Calculations on Sn<sub>5</sub>MgS<sub>6</sub> (P4mm, No. 99) with r2SCAN+rVV10 yield an average electron effective mass of 1.02 m0.
Calculations on RuB<sub>4</sub> (ruthenium tetraboride) (Pnnm, No. 58) (external pressure of 8 GPa) with PBE yield a lattice parameter a of 4.715 Å, a unit cell dimension b of 5.512 Å, a c-axis length of 3.081 Å, a calculated density of 5.986 g/cm3, a mean distance to the closest neighbouring atom of 1.799 Å and a distance from ruthenium to the closest atom in its first coordination shell of 2.091 Å.
Calculations on MoWO<sub>5</sub> (Amm2, No. 38) with CHGNet 0.3.0 (machine-learned potential) yield a frequency of the lowest Γ-point optical mode (negative values denote imaginary frequencies) of -65.13 cm-1.
With PBE, we obtain for Al<sub>3</sub>As<sub>2</sub>PO<sub>12</sub> (C2, No. 5) a V/N of 14.3 Å³ per atom.
Calculations on B<sub>3</sub>BiAsSb (P3m1, No. 156) with PBEsol yield a bulk modulus K of 104 GPa.
With HSEsol, we obtain for a sheet of Bi2SeTe2 a conduction band minimum below the vacuum level of 4.54 eV.
With PBEsol, we obtain for WMoO<sub>6</sub> (P4mm, No. 99) (external pressure of 6 GPa) a lattice parameter a of 5.263 Å, a c-axis length of 3.886 Å, a calculated density of 5.797 g/cm3, a mean distance to the closest neighbouring atom of 1.809 Å, a first-shell O bond distance (max.) of 1.886 Å and a volume change of -3.463 %.
Calculations on HfMoCN (R3m) with AM05 yield a V/N of 10.8 Å³ per atom.
With PBE, we obtain for LiNbS<sub>3</sub> (R3c, No. 161) a calculated band gap E<sub>g</sub> of 0.84 eV.
Calculations on CoCrGe<sub>2</sub> (P2<sub>1</sub>, No. 4) (uniaxial strain ε = -3% along [001]) with PET-OMat-S (machine-learned potential) yield a V/N of 13.0 Å³ per atom.
With GLLB-SC, we obtain for Ca<sub>2</sub>ZnF<sub>6</sub> (Immm, No. 71) a calculated min. direct gap of 9.383 eV.
Calculations on BaCaAl<sub>7</sub>Ga (P2, No. 3) (+1% (010) biaxial strain) with PBE (remark: doubtful) yield a D(E) averaged from about 0.2 eV below to about 0.2 eV above E<sub>F</sub> of 0.264 states/eV per atom.
Calculations on SnSSe (C2/m) with r2SCAN+D3(BJ) yield a calculated band gap E<sub>g</sub> of 1.13 eV. Measurements on SnSSe (alloy, P-3m1) find a band gap of 1.59 eV (nanostructure, diffuse reflectance).
With MACE-MPA-0 (machine-learned potential), we obtain for Ga<sub>2</sub>AlAsSb<sub>2</sub> (P3m1, No. 156) (remark: without LO-TO splitting) a top zone-centre optical mode of 296 cm-1.
With rSCAN, we obtain for HfSi (hafnium monosilicide) (Cmmm, No. 65) a D(E) averaged from about 0.2 eV below to about 0.2 eV above E<sub>F</sub> of 0.432 states/eV per atom.
Calculations on an isolated sheet of ScTeCl (uniaxial ε = -2% along the shortest lattice translation) with HSEsol yield an ionisation energy of 7.64 eV.